Os3IrB4 [Amm2], pH: 7 | a Pourbaix diagram (r2SCAN, with tabulated energies of ions and oxides) | Pourbaix decomposition energy at pH 7 and 0 V 1.27 eV/atom | fraction of non-O, non-H atoms dissolved or released as gas at pH 7 and 0 V 50 % | PBR based on oxygen-containing solid products (pH 7, 0 V) 0.0
Zr₂Ta₃Si₄ [P2₁/c, no. 14] | r2SCAN+rVV10 | average volume per atom 16.4 A^3/atom